Computed values

At the r²SCAN level, MgZn3O4 (P3m1) shows a cell length a of 3.247 Å and a lattice constant c of 10.35 Å.
According to r²SCAN, an arsenic substitutional on germanium (next to 4 Ge) in SiGe (R-3m) (1 in 16) has a cell length a of 3.934 Å, a lattice constant c of 38.27 Å, an average distance from the dopant site to its 4 nearest neighbors of 2.485 Å and a volume change per atom of -0.091 %.
At the PBEsol level, an aluminum substitutional on cobalt (site 3 of 6) in Co3Zn2 (P3m1) (16.7% Al) shows a cell length a of 2.592 Å, a lattice constant c of 20.43 Å, an average distance from the dopant site to its 12 nearest neighbors of 2.591 Å and a volume change per atom of 4.204 %.
At the PBE+D3(BJ) level, NbW2S6 (Cm) shows a cell length a of 5.561 Å, a b of 9.632 Å, a lattice constant c of 6.174 Å, a density ρ of 6.872 g/cm^3, a ⟨dNN⟩ of 2.413 Å and a conventional-cell β of 107.4 degrees.
At the PBE level, a cadmium substitutional on palladium in C15 CaPd2 (1 in 16) shows a cell length a of 7.785 Å, an average distance from the dopant site to its 6 nearest neighbors of 2.746 Å and a volume change per atom of 1.731 %.
According to PBE, NbAsI (Cm) has a cell length a of 19.54 Å, a b of 3.601 Å, a lattice constant c of 6.604 Å, a density ρ of 6.320 g/cm^3, a ⟨dNN⟩ of 2.626 Å and a conventional-cell β of 90.16 degrees.
At the PBE level, rock-salt ZrC (Fm-3m) shows a cell length a of 4.711 Å, a density ρ of 6.560 g/cm^3, a ⟨dNN⟩ of 2.355 Å and a min. internuclear distance of 2.355 Å. When it is measured, a = 4.693 Å (fcc) and the density is 6.56 g/cm³ (cubic, theoretical density).
At the PBE level, a (001) film of TiSi2 (about 9 Å thick) shows a cell length a of 4.781 Å, a b of 4.781 Å, a ⟨dNN⟩ of 2.514 Å and a thickness between the outermost atoms of 6.446 Å.
At the PBEsol level, La2AgCuSi2 (P-6m2) shows a cell length a of 4.249 Å and a lattice constant c of 8.376 Å.
At the PBEsol level, a titanium substitutional on tantalum in K2TaNbO6 (Pm) (1 in 4) shows a cell length a of 4.007 Å, a b of 3.970 Å, a lattice constant c of 7.968 Å, an average distance from the dopant site to its 6 nearest neighbors of 1.993 Å and a volume change per atom of -0.453 %.
According to rev-vdW-DF2, an antimony substitutional on selenium (site 2 of 3) in TaMoSe3Te (P3m1) (16.7% Sb) has a cell length a of 3.383 Å, a lattice constant c of 13.72 Å, an average distance from the dopant site to its 3 nearest neighbors of 2.968 Å and a volume change per atom of 0.838 %.
According to PBE+D3(BJ), TaTiS2Se2 (C2/m) has a cell length a of 13.10 Å, a b of 3.401 Å, a lattice constant c of 5.898 Å, a density ρ of 6.346 g/cm^3, a ⟨dNN⟩ of 2.477 Å and a conventional-cell β of 116.1 degrees.
According to PBEsol, Zn2GeSiN4 (Pc) has a cell length a of 5.116 Å, a b of 6.336 Å, a lattice constant c of 5.346 Å, a density ρ of 5.510 g/cm^3, a ⟨dNN⟩ of 1.849 Å and a conventional-cell β of 90.02 degrees.
According to PBE, a gallium substitutional on lead in SrPbTi2O6 (I4mm) (1 in 4) has a cell length a of 5.417 Å, a lattice constant c of 9.282 Å, an average distance from the dopant site to its 8 nearest neighbors of 2.571 Å and a volume change per atom of 5.888 %.
At the PBE level, a sulfur substitutional on selenium in rock-salt PbSe (Fm-3m) (1 in 16) shows a cell length a of 6.206 Å, an average distance from the dopant site to its 6 nearest neighbors of 3.053 Å and a volume change per atom of -0.604 %.
According to PBE, ZnSnN2 (P-6m2) has a cell length a of 3.675 Å and a lattice constant c of 4.543 Å.
At the PBE level, Cd substituting for Au in Zr2Au (I4/mmm) (1 in 9) shows a cell length a of 3.305 Å, a lattice constant c of 11.77 Å, an average distance from the dopant site to its 12 nearest neighbors of 3.087 Å and a volume change per atom of 0.503 %.
At the r²SCAN level, In substituting for Al (site 1 of 5) in Al5PAs4 (R3m) (1 in 15) shows a cell length a of 4.003 Å, a lattice constant c of 49.05 Å, an average distance from the dopant site to its 4 nearest neighbors of 2.600 Å and a volume change per atom of 1.442 %.
According to r²SCAN, a silicon substitutional on phosphorus (site 1 of 3) in In3P2Sb (C222) (25% Si) has a cell length a of 6.069 Å, a b of 18.32 Å, a lattice constant c of 6.250 Å, an average distance from the dopant site to its 4 nearest neighbors of 2.591 Å and a volume change per atom of 1.048 %.
At the PBEsol level, RhNiAs (P4/nmm) shows a cell length a of 3.558 Å and a lattice constant c of 6.112 Å. In experiments on RhNiAs (P4/nmm), a = 3.55, c = 6.157 Å (diffraction).
According to PBEsol, 2H-BaCoO3 (P6_3/mmc) has a cell length a of 5.626 Å, a lattice constant c of 4.705 Å, a density ρ of 6.291 g/cm^3, a ⟨dNN⟩ of 2.057 Å and an average distance between Co and its 6 nearest neighbours of 1.866 Å. Experimentally, BaCoO3 (P63/mmc) has a = 5.652, c = 4.763 Å (hexagonal) and a density of 6.1 g/cm³ (BaNiO3 type).
At the PBEsol level, Ru2CuAl (Pmn2_1) shows a cell length a of 4.321 Å, a b of 4.554 Å and a lattice constant c of 5.285 Å.
At the PBE level, In2GaAlO6 (Cm) shows a cell length a of 12.72 Å, a b of 3.223 Å, a lattice constant c of 6.078 Å, a density ρ of 5.732 g/cm^3, a ⟨dNN⟩ of 1.942 Å and a conventional-cell β of 100.9 degrees.
According to PBEsol, Si2GeSn (P3m1) has a cell length a of 4.066 Å and a lattice constant c of 6.723 Å.
According to r²SCAN+rVV10, NiPS3 (C2/m) has a cell length a of 5.799 Å, a b of 10.04 Å and a lattice constant c of 6.622 Å. As measured, it has a = 5.816, b = 10.074, c = 6.621 Å (monoclinic layered, single crystal, 293 K, single-crystal XRD, on the paper's own axes).
According to r²SCAN, Fe substituting for Zn (site 2 of 2) in Mg2CdZn2O5 (R3m) (16.7% Fe) has a cell length a of 3.272 Å, a lattice constant c of 40.96 Å and a volume change per atom of 0.120 %.
At the rev-vdW-DF2 level, rhombohedral GeSe (R3m) shows a cell length a of 3.962 Å, a lattice constant c of 10.20 Å, a density ρ of 5.448 g/cm^3, a ⟨dNN⟩ of 2.676 Å and an average spacing between neighboring layers of 3.399 Å. As measured, it has c = 10.01 Å (powder XRD). As measured, GeSe (Pnma) has a density of 5.6 g/cm³.
At the PBEsol level, GaAl2As2Sb (Imm2) shows a cell length a of 4.123 Å, a b of 12.37 Å, a lattice constant c of 5.825 Å, a density ρ of 4.420 g/cm^3, a ⟨dNN⟩ of 2.487 Å and an average distance between Ga and its 4 nearest neighbours of 2.534 Å.
At the PBEsol level, an indium substitutional on cadmium in Pb3Cd2Te5 (C2/m) (16.7% In) shows a cell length a of 14.70 Å, a b of 4.432 Å, a lattice constant c of 10.86 Å, an average distance from the dopant site to its 6 nearest neighbors of 3.091 Å and a volume change per atom of 0.500 %.
At the PBE level, Sn3Te2 (P21/m) shows a cell length a of 8.757 Å, a b of 4.031 Å, a lattice constant c of 9.700 Å, a density ρ of 6.090 g/cm^3, a ⟨dNN⟩ of 3.094 Å and a conventional-cell β of 103.2 degrees.
At the PBEsol level, a gold substitutional on palladium in Fe2PtPd (Cmmm) (25% Au) shows a cell length a of 5.368 Å, a b of 7.456 Å, a lattice constant c of 2.683 Å, an average distance from the dopant site to its 12 nearest neighbors of 2.687 Å and a volume change per atom of 1.087 %.
According to PBE, LiAgCl2 (P3m1) has a cell length a of 4.076 Å and a lattice constant c of 6.750 Å.